- tetragonal CoPt₃ [P4/nmm]: GGA-PBEsol theoretical density 19.12 g/cm3, mean NN distance 2.619 Å, unit cell dimension a 2.714 Å, c 15.18 Å, average distance from the Pt site to its 12 nearest neighbors 2.746 Å
- trigonal NbTi₂SnS₈ [P3m1]: r²SCAN+rVV10 theoretical density 3.785 g/cm3, mean NN distance 2.471 Å, unit cell dimension a 3.472 Å, c 23.69 Å, average distance from the Nb site to its 6 nearest neighbors 2.495 Å
- rhombohedral AsInS₂ [R3m]: HSE06 theoretical density 4.454 g/cm3, mean NN distance 2.615 Å, unit cell dimension a 3.665 Å, c 24.41 Å, average distance from the As site to its 6 nearest neighbors 2.577 Å
- monoclinic RbAsBr₄ [C2]: GGA-PBEsol theoretical density 3.621 g/cm3, mean NN distance 2.646 Å, unit cell dimension a 10.96 Å, cell length b 5.351 Å, c 8.235 Å, interaxial angle β in the conventional cell 114.3 degrees
- cubic USn [Pm3̄m]: GGA-PBEsol theoretical density 11.88 g/cm3, mean NN distance 3.187 Å, unit cell dimension a 3.680 Å, smallest separation between any tin atom and another atom 3.187 Å
- rhombohedral Cd₂Sn₂SSeTe₂ [R3m]: GGA-PBEsol theoretical density 6.647 g/cm3, mean NN distance 2.909 Å, unit cell dimension a 4.199 Å, c 40.66 Å, average distance from the Cd site to its 6 nearest neighbors 2.909 Å
- tetragonal Hf₈V [I4/mmm]: GGA-PBEsol theoretical density 13.37 g/cm3, mean NN distance 2.910 Å, unit cell dimension a 10.84 Å, c 3.127 Å, mean first-shell distance at the Hf site 3.125 Å
- orthorhombic MgZn₂HgSe₄ [Ama2]: HSE06 theoretical density 5.497 g/cm3, mean NN distance 2.502 Å, unit cell dimension a 8.333 Å, cell length b 8.340 Å, c 11.67 Å
- tetragonal Ti₃NbAl₂ [P4/mmm]: r²SCAN theoretical density 4.837 g/cm3, mean NN distance 2.779 Å, unit cell dimension a 3.257 Å, c 9.402 Å, average distance from the Nb site to its 14 nearest neighbors 2.957 Å
- monoclinic Ba₂Ir₂Al₇Sn [P2/m]: r²SCAN theoretical density 6.037 g/cm3, mean NN distance 2.692 Å, unit cell dimension a 7.822 Å, cell length b 4.173 Å, c 8.162 Å, interaxial angle β in the conventional cell 93.66 degrees
- cubic BaCrSe₃ [Pm3̄m]: GGA-PBEsol (remark: not the ground state) theoretical density 5.955 g/cm3, mean NN distance 2.662 Å, unit cell dimension a 4.917 Å, average distance from the Cr site to its 6 nearest neighbors 2.458 Å
- fcc aluminum, under 5 GPa: r²SCAN theoretical density 2.962 g/cm3, mean NN distance 2.776 Å, smallest separation between any aluminum atom and another atom 2.776 Å [lab value: Al (Fm-3m) at ambient pressure: density = 2702 kg/m³, or 2.702 g/cm³ (300 K)]
- orthorhombic Ti₃Ru₄Ge₄ [Immm]: r²SCAN theoretical density 8.178 g/cm3, mean NN distance 2.492 Å, unit cell dimension a 3.797 Å, cell length b 6.918 Å, c 12.96 Å, mean first-shell distance at the Ti site 2.855 Å
- Sc2MnNi [P4/mmm]: r²SCAN theoretical density 4.893 g/cm3, mean NN distance 2.785 Å, unit cell dimension a 3.235 Å, c 6.601 Å, average distance from the Mn site to its 8 nearest neighbors 2.898 Å
- monoclinic TaNb₂Cu₂Al₇ [Cm]: r²SCAN theoretical density 6.165 g/cm3, mean NN distance 2.650 Å, unit cell dimension a 13.69 Å, cell length b 5.360 Å, c 5.049 Å, interaxial angle β in the conventional cell 96.83 degrees
- trigonal Be₂PbS₃ [P3̄m1]: r²SCAN theoretical density 5.413 g/cm3, mean NN distance 2.440 Å, unit cell dimension a 3.495 Å, c 9.318 Å, average distance from the Be site to its 6 nearest neighbors 2.378 Å
- orthorhombic Au₂GeSe₃ [Imm2]: r²SCAN theoretical density 7.697 g/cm3, mean NN distance 2.459 Å, unit cell dimension a 4.261 Å, cell length b 12.12 Å, c 5.874 Å, average distance from the Au site to its 4 nearest neighbors 2.598 Å
- tetragonal TaNbAu₈ [P4/m]: r²SCAN theoretical density 17.70 g/cm3, mean NN distance 2.835 Å, unit cell dimension a 6.408 Å, c 4.227 Å, average distance from the Nb site to its 12 nearest neighbors 2.902 Å
- orthorhombic Y₂CrNiGe₄ [Amm2]: GGA-PBEsol (remark: not the ground state) theoretical density 6.627 g/cm3, mean NN distance 2.522 Å, unit cell dimension a 4.198 Å, cell length b 4.091 Å, c 16.90 Å, average distance from the Cr site to its 5 nearest neighbors 2.441 Å
- triclinic In₂Ga₃AlAs₆ [P1], C2 chemical order, 43% hetero-pairs: r²SCAN theoretical density 5.160 g/cm3, mean NN distance 2.491 Å
- Nb4Sn3 [I4/mmm]: r²SCAN theoretical density 8.806 g/cm3, mean NN distance 2.926 Å, unit cell dimension a 3.604 Å, c 21.13 Å, average distance from the Sn site to its 10 nearest neighbors 2.998 Å
- orthorhombic NbIrSi [Pnma]: r²SCAN theoretical density 11.72 g/cm3, mean NN distance 2.493 Å, unit cell dimension a 6.436 Å, cell length b 3.789 Å, c 7.282 Å, average distance from the Nb site to its 16 nearest neighbors 3.004 Å [lab value: a = 6.413, b = 3.795, c = 7.277 Å (diffraction, on the paper's own axes)]
- anatase-type zirconium oxide [I4₁/amd]: HSE06 theoretical density 4.782 g/cm3, mean NN distance 2.069 Å, unit cell dimension a 4.002 Å, c 10.69 Å, smallest separation between any zirconium atom and another atom 2.069 Å [lab value: ZrO2 (phase not stated): density = 5.7 g/cm³ (298 K)]
- tetragonal Ba₂SrHf₃O₉ [P4/mmm]: GGA-PBEsol theoretical density 8.189 g/cm3, mean NN distance 2.229 Å, unit cell dimension a 4.129 Å, c 12.39 Å, average distance from the Hf site to its 6 nearest neighbors 2.065 Å